DFT results

The (11-20) surface of FrRuF6 (space group R-3m) (12.2 Å film) was studied in HSE06, where its ionisation energy equals 9.41 eV. The (0001) surface of MnPt2Sn4 (space group R-3m) (9.1 Å film) was studied in LDA (remark: doubtful: it includes the strain energy of another functional's geometry), where its surface energy γ equals 0.85 J/m^2. Within PBEsol, a Mg_Cd center in chalcopyrite CdSnAs2 (1 in 8) is found to have a calculated energy separation between the highest filled and lowest empty states of 0.000 eV. Within LDA, Ti2WP2 (space group P4/mbm) is found to have a formation energy of -1.00 eV/atom. Within r2SCAN, FrRbK2Br3Cl (space group Pm) is found to have a K_0 of 15 GPa. Within r2SCAN, the (001) surface of ScAg2Zn (space group Cmcm) (4.6 Å film) is found to have an average nearest-neighbor distance of 2.737 Å, a vertical distance between the film's topmost and bottommost nuclei of 2.872 Å and a minimum atomic pair distance r_min of 2.724 Å. Within HSE06, a V_Se⁰ center (next to 3 Cu and 1 Pd) in PdCu2Se4 (palladium copper selenide) (space group Imma) (28-atom cell) is found to have a density of electronic states g(E) within roughly 0.4 eV on either side of the Fermi level of 0.433 states/eV per atom. A (11-20)-oriented surface of ScS (scandium sulfide) (space group P6_3/mmc) (9.0 Å film) was studied in PBEsol, where its density of electronic states g(E) within roughly 0.4 eV on either side of the Fermi level equals 0.625 states/eV per atom. Within PBEsol+U, CuSnSbSe3 (space group P21/m) is found to have a CBM effective mass of 0.20 m0. Within PBEsol+DMFT, Ni substituting for Ge in MnCo2Ge (space group Fm-3m) (1 in 8) is found to have a maximum dynamically screened moment of a d shell in the paramagnetic state of 3.388 μB and a maximum equal-time d-shell moment of 3.574 μB. Within PBEsol, In substituting for Sb in PdPt2Sb2 (space group R-3m) (1 in 14) is found to have a density of electronic states g(E) within roughly 0.4 eV on either side of the Fermi level of 0.405 states/eV per atom. InMnF3 (indium manganese fluoride) (space group Ama2) was studied in BEEF-vdW (remark: not the ground state), where its maximum local spin moment equals 4.551 μB. Within PBEsol, a (11-20)-oriented surface of Co2Pd2Ni intermetallic (space group R3m) (5.2 Å film) is found to have a density of electronic states g(E) within roughly 0.2 eV on either side of the Fermi level of 1.215 states/eV per atom, a spin polarization near the Fermi level of -76.97 % and a maximum local spin moment of 2.009 μB. A V_In⁰ center (site 3 of 8) in In8Te3Se4S (space group P3m1) (48-atom cell) was studied in LDA (remark: doubtful), where its net magnetic moment of the simulation cell (spin only) equals 0.403 μB and its maximum local spin moment equals 0.049 μB. ilmenite-type NaMnCl3 (10-11) (10.8 Å film) was studied in HSE06, where its E_vac − E_CBM equals 2.08 eV. Within MS0, BaSr2IrO6 (barium strontium iridium oxide) (space group C2/m) is found to have a net magnetic moment μ of 0.00 μB per atom. A (100)-oriented surface of La5CoAu2 intermetallic (space group Pbam) (9.0 Å film) was studied in vdW-DF-cx, where its density of electronic states g(E) within roughly 0.2 eV on either side of the Fermi level equals 1.088 states/eV per atom. Within HSE06, a V_As⁰ center in Cs2AgAs (cesium silver arsenide) (space group Cmcm) (32-atom cell, from the pure elements) (remark: doubtful: it includes the strain energy of another functional's geometry) is found to have an energy of formation of 3.26 eV. Pt3Cu2 intermetallic (space group P4/m) was studied in TM, where its density of electronic states g(E) within roughly 0.4 eV on either side of the Fermi level equals 0.917 states/eV per atom. The (010) surface of GaAl2P2Sb (space group Cm) (6.0 Å film) was studied in r2SCAN, where its surface energy γ equals 0.83 J/m^2. Within BEEF-vdW, a V_Ca⁰ center in Ca2Pt4ZnSn3 intermetallic (space group P-4m2) (30-atom cell, from the pure elements) (remark: doubtful: it includes the strain energy of another functional's geometry) is found to have an energy of formation of 2.61 eV. Within HSE06, a V_Ge⁰ center (site 6 of 7) in Ge7Si5 (space group Pm) (24-atom cell) is found to have a calculated energy separation between the highest filled and lowest empty states of 0.000 eV. Within WC, LaAg2Al2 intermetallic (space group I4/mmm) is found to have a density of electronic states g(E) within roughly 0.2 eV on either side of the Fermi level of 0.637 states/eV per atom. Within r²SCAN+SOC, Ta3MoN2 (tantalum molybdenum nitride) (space group P3m1) is found to have a density of electronic states g(E) within roughly 0.4 eV on either side of the Fermi level of 0.502 states/eV per atom. Within HSE12s, Cd substituting for Ge in A15 V3Ge (space group Pm-3n) (1 in 8) is found to have a density of electronic states g(E) within roughly 0.4 eV on either side of the Fermi level of 0.783 states/eV per atom. Co6AlAgCu6 (space group Pm) was studied in PBEsol, where its formation energy equals 0.06 eV/atom. Within SCAN+rVV10, a neutral As vacancy in InAl3As2Sb2 (space group Cmm2) (32-atom cell, from the pure elements) (remark: doubtful: it includes the strain energy of another functional's geometry) is found to have an energy of formation of 3.54 eV. Within HSE06+D3(BJ), HfVSe3Te (space group Pm) is found to have a maximum local spin moment of 1.785 μB. Within r2SCAN, a (11-20)-oriented surface of BaPdAg2 intermetallic (space group R-3m) (9.3 Å film) is found to have a calculated energy gap of 0.00 eV. Within r2SCAN, BaPtGe (barium platinum germanide) (space group P2_13) is found to have a cell length a of 6.791 Å. In experiments on it, a = 6.747 Å (diffraction). Within DSH, a Sr_Y center in CaY2O4 (calcium yttrium oxide) (space group Cmcm) (1 in 8) (remark: doubtful) is found to have a calculated largest eigenvalue gap in the neighborhood of the Fermi level of 3.112 eV. Within B3LYP, SrFe2OSe2 (space group Pmmn) (remark: not the ground state) is found to have a maximum local spin moment of 3.363 μB. When it is measured, the ordered moment is 3.5 μB (for Fe, 10 K, neutron powder diffraction).